Calculated properties

| Formula | Symmetry | System | Functional | Remark | Result | experimental value |
|---|---|---|---|---|---|---|
| CuNiO₂ | Pmmm, #47 | - | PET-OMat-S (machine-learned potential) | - | atomic volume 9.5 Å^3/atom | - |
| TaVO₅ | P2/m, #10 | - | r²SCAN0 | - | calculated bandgap energy 2.55 eV | - |
| 1T-platinum(IV) sulfide | - | -3.6% equibiaxial strain in (0001) | rev-vdW-DF2 | - | a 3.458 Å; c 5.326 Å; mass density 7.804 g/cm^3; mean distance to the closest neighbouring atom 2.380 Å; smallest first-neighbour distance of platinum 2.380 Å; longest Pt bond length in the first coordination shell 2.380 Å | unstrained PtS2 (CdI2 type, P-3m1): a = 3.544, c = 5.029 Å; unstrained PtS2 (P-3m1): density 7.85 g/cm³ (300 K) |
| WMo₃N₄ | P6₃mc, #186 | under an applied pressure of 2.5 GPa | DFT-PBEsol | - | DOS within ~0.4 eV of EF 0.398 states/eV per atom | - |
| Al₂SbAs | P3m1, #156 | cell parameters taken from Ga₂SbAs | hybrid DFT (HSE06) | - | calculated direct band gap 0.944 eV | - |
| LaScAl₂O₆ | R32, #155 | - | LAK | - | formation energy per atom -3.52 eV per atom | - |
| AuCuSn₂ | Pnnm, #58 | +2% strain along [001], no Poisson relaxation | CHGNet 0.3.0 (machine-learned potential) | - | E_strained − E_unstrained 1.986 meV atom⁻¹; uniaxial stress (+ tensile, − compressive) 1.408 GPa | - |
| TaAlN₂ | P3̄m1, #164 | - | DFT (LDA) | - | DOS within ~0.2 eV of EF 0.225 states/eV per atom; ⟨vF⟩ 5.133 10⁵ m/s | - |
| Pt₃Ni₃Sn₂ | P4̄m2, #115 | - | DFT (r2SCAN) | doubtful: it includes the strain energy of another functional's geometry | formation energy per atom -0.30 eV per atom | - |
| Al₅P₃As₂ | I4̄m2, #119 | - | HSEsol | - | calculated direct band gap 2.186 eV | - |
| IrInAs | F4̄3m, #216 | - | DFT (LDA) | - | atomic volume 19.0 Å^3/atom | - |
| La₂TiGaO₆ | P4/mmm, #123 | under an applied pressure of 10 GPa | DFT-PBEsol | - | volume strain εV -4.520 % | - |
| Ga4Ge | R-3m | - | DFT (LDA) | - | atomic volume 22.2 Å^3/atom | - |
| TiTa₂NbO₈ | Cmmm, #65 | - | DFT (LDA) | - | DOS within ~0.4 eV of EF 0.550 states/eV per atom | - |
| indium(III) nitride | - | +3% equibiaxial strain in (101̄0) | SevenNet-l3i5+D3(BJ) (machine-learned potential) | without LO-TO splitting | highest optical phonon frequency at Γ 542 cm^-1 | InN (F-43m): highest zone-centre phonon 457 cm⁻¹ (film, Raman scattering) |
| Sr2PtSO6 | C2/m | - | DFT-PBEsol | - | Voigt–Reuss–Hill shear modulus 34.73 GPa; modulus of elasticity (Hill average) 89.41 GPa; VRH Poisson's ratio 0.287; polycrystalline longitudinal sound velocity 4.433 km s⁻¹; S-wave velocity of the polycrystalline material 2.422 km s⁻¹ | - |
| CdZn₃S₃Te | P3m1, #156 | - | DFT-PBEsol | - | Voigt–Reuss–Hill shear modulus 25.23 GPa; modulus of elasticity (Hill average) 66.85 GPa; elastic constant C11 97.25 GPa; elastic constant C12 47.44 GPa; elastic constant C13 40.39 GPa | - |
| Ta₂Mo | P3̄m1, #164 | cell parameters taken from W₂Mo | rSCAN | - | DOS within ~0.2 eV of EF 0.836 states/eV per atom; ⟨vF⟩ 4.972 10⁵ m/s | - |
| CoCu | I4₁/amd, #141 | - | DFT-PBEsol | doubtful: it includes the strain energy of another functional's geometry | formation energy per atom 0.17 eV per atom | - |
| YSi₂TaO₈ | I4̄m2, #119 | under uniaxial strain of +1% in the [100] direction | HSE06@PBE | - | calculated bandgap energy 5.29 eV | - |
| Hf₂Pt₂Se₃S₅ | - | sheet, +1.5% in-plane biaxial strain | AM05 | - | electron affinity (EA) 4.68 eV | - |
| NaAgClBr | R3m, #160 | +1% equibiaxial strain in (0001) | PBE+D3 | - | E_strained − E_unstrained 0.516 meV atom⁻¹; half-trace of the in-plane stress tensor (compression negative) 0.346 GPa | - |
| Zr₂FePd₃ | R3̄m, #166 | - | WC | - | DOS within ~0.2 eV of EF 1.103 states/eV per atom; spin polarisation near the Fermi level -35.77 %; largest atomic spin magnetic moment 2.464 μ_B | - |
| Co₃NiSi₈ | Cmmm, #65 | - | GFN1-xTB (tight binding) | - | atomic volume 13.9 Å^3/atom | - |
| palladium diantimonide | C2/c, #15 | -3.6% equibiaxial strain in (001) | DFT-PBE | - | atomic volume 25.9 Å^3/atom | unstrained PdSb2 (Pa-3): volume 22.45 Å³/atom (diffraction) |
| B4 magnesia | - | - | DFT (r2SCAN) | - | calculated bandgap energy 4.09 eV | MgO (rock-salt, Fm-3m): band gap 7.8 eV (approximate) |
| anatase-type ZrO2 | I41/amd | +2% biaxial strain in the (001) plane, other dimensions held | GW (G0W0@PBE) | - | calculated bandgap energy 5.41 eV | unstrained ZrO2 (phase not stated): band gap 5.8 eV |
| Zn4GeSiO8 | I-4 | - | MACE-MPA-0+D3(BJ) (machine-learned potential) | - | atomic volume 12.0 Å^3/atom | - |
| GeBi₃SbS₇ | P3m1, #156 | - | rev-vdW-DF2 | - | mass density 5.866 g/cm^3; mean distance to the closest neighbouring atom 2.749 Å; a 3.974 Å; c 21.64 Å; mean distance between the S site and its first-shell neighbors 2.823 Å | - |
| Sc₄IrCuAl₂ | R3̄m, #166 | -0.5% equibiaxial strain in (0001) | SevenNet-0 (machine-learned potential) | - | atomic volume 18.3 Å^3/atom | - |
| NaCrW₂O₈ | P2/c, #13 | - | PBE+U | - | total magnetic moment per atom 0.00 μ_B/atom | - |
| CsRbFe₄As₄ | Cmmm, #65 | - | DFT-PBE | - | formation energy per atom -0.27 eV per atom | - |